Calculated properties

Ba(N3)2 (space group P21/m) was studied in HSE06+D3, where its a-axis length equals 5.433 Å, its b lattice parameter equals 4.334 Å, its c-axis length equals 9.604 Å and its lattice parameter β equals 99.31 deg. Experimentally, Ba(N3)2 (P21/m) has a = 5.448, b = 4.399, c = 9.613 Å (single crystal, single-crystal X-ray diffraction, on the paper's own axes).
Within revTPSS, cementite-type Pd3Si is found to have an a-axis length of 5.707 Å, a b lattice parameter of 7.565 Å and a c-axis length of 5.250 Å. In experiments on it, a = 5.735, b = 7.555, c = 5.26 Å (diffraction, on the paper's own axes).
CaPtO3 (space group Cmcm) was studied in HSE06, where its a-axis length equals 3.120 Å, its b lattice parameter equals 9.947 Å and its c-axis length equals 7.314 Å. Experiment gives it a = 3.126, b = 9.92, c = 7.351 Å (diffraction, on the paper's own axes).
Within revPBE, Rb2Zn3(SeO3)4 (space group P21/c) is found to have an a-axis length of 14.486 Å, a b lattice parameter of 7.726 Å, a c-axis length of 15.515 Å and a lattice parameter β of 95.29 deg.
Within LDA, YPtSb (space group F-43m) is found to have an a-axis length of 6.480 Å. In the lab, it shows a = 6.538 Å (polycrystal, powder X-ray diffraction at room temperature).
Within vdW-DF2, NbRh3 (space group Pm-3m) is found to have an a-axis length of 3.993 Å. Experimentally, NbRh3 (Pm-3m) has a = 3.865 Å (diffraction).
Within revTPSS, delafossite CuFeO2 (space group R-3m) is found to have an a-axis length of 3.014 Å and a c-axis length of 17.199 Å. Experimentally, CuFeO2 (R-3m) has a = 3.028, c = 17.094 Å (CsCl2I type).
Li2B4O7 (space group I41cd) was studied in revPBE, where its a-axis length equals 9.649 Å and its c-axis length equals 11.207 Å. In the lab, it shows a = 9.479, c = 10.29 Å (diffraction).
CsInCl3 (space group I4/m) was studied in SCAN, where its a-axis length equals 17.017 Å and its c-axis length equals 11.062 Å.
Within HSE06+D3, NbI5 (space group P-1) is found to have an a-axis length of 6.859 Å, a b lattice parameter of 7.452 Å, a c-axis length of 10.124 Å, an α of 108.80 deg, a lattice parameter β of 90.95 deg and a lattice angle γ of 116.22 deg. When it is measured, a = 7.591, b = 10.322, c = 6.977 Å (X-ray diffraction, on the paper's own axes).
Within HSE06+D3, Eu3Sb4S9 (space group Pnma) is found to have an a-axis length of 16.222 Å, a b lattice parameter of 3.890 Å and a c-axis length of 23.365 Å. When Eu3Sb4S9 (Pnma) is measured, a = 16.495, b = 4.031, c = 23.843 Å (diffraction, on the paper's own axes).
Within HSEsol, R-phase BiFeO3 is found to have an a-axis length of 5.526 Å and a c-axis length of 13.739 Å. Measurements on BiFeO3 (R3c) find a = 5.56, c = 13.75 Å (rhombohedral perovskite, 298 K, X-ray diffraction).
tetragonal Heusler Rh2FeSn was studied in r2SCAN+D3, where its a-axis length equals 4.114 Å and its c-axis length equals 6.965 Å. Measurements on Rh2FeSn (I4/mmm) find a = 4.15, c = 6.912 Å (tetragonally distorted Heusler, 293 K).
CsDyZnTe3 (space group Cmcm) was studied in AM05, where its a-axis length equals 4.365 Å, its b lattice parameter equals 17.221 Å and its c-axis length equals 11.545 Å. When it is measured, a = 4.384, b = 16.709, c = 11.619 Å (153 K, diffraction, on the paper's own axes).
Within BLYP, zinc-blende CdTe (space group F-43m) is found to have an a-axis length of 6.763 Å. When CdTe (F-43m) is measured, a = 6.482 Å (zinc blende).
β-MnB was studied in rev-vdW-DF2, where its a-axis length equals 5.419 Å, its b lattice parameter equals 2.972 Å and its c-axis length equals 4.097 Å. As measured, it has a = 5.563, b = 2.977, c = 4.147 Å (300 K, diffraction, on the paper's own axes).
Within r2SCAN+D4, A-type Pr2O3 (space group P-3m1) is found to have an a-axis length of 3.890 Å and a c-axis length of 6.062 Å. Experiment gives it a = 3.85, c = 6 Å (powder X-ray diffraction).
zvyagintsevite (Pd3Pb) was studied in r2SCAN, where its a-axis length equals 4.075 Å. In experiments on it, a = 4.01 Å (L1_2 (AuCu3 type)).
Within SCAN, MgB4 (space group Pnma) is found to have an a-axis length of 5.466 Å, a b lattice parameter of 4.367 Å and a c-axis length of 7.385 Å. Experiment gives it a = 5.464, b = 4.428, c = 7.472 Å (diffraction, on the paper's own axes).
Within r2SCAN0, Nb2C (space group Pnma) is found to have an a-axis length of 10.926 Å, a b lattice parameter of 3.066 Å and a c-axis length of 4.958 Å.
Within MS2, NaB15 (space group Imma) is found to have an a-axis length of 5.825 Å, a b lattice parameter of 10.216 Å and a c-axis length of 8.407 Å. In the lab, it shows a = 5.847, b = 10.298, c = 8.415 Å (diffraction, on the paper's own axes).
Within HSE06+D3, LiBH4 (space group Pnma) is found to have an a-axis length of 6.794 Å, a b lattice parameter of 4.262 Å and a c-axis length of 6.505 Å.
TlPbI3 (space group Cmcm) was studied in rVV10, where its a-axis length equals 4.668 Å, its b lattice parameter equals 15.039 Å and its c-axis length equals 11.955 Å. Experiment gives TlPbI3 (Cmcm) a = 4.625, b = 14.885, c = 11.857 Å (diffraction, on the paper's own axes).
Within PBE0, C15 Laves phase CeIr2 is found to have an a-axis length of 7.636 Å. In the lab, CeIr2 (Fd-3m) shows a = 7.571 Å (C15 Cu2Mg type).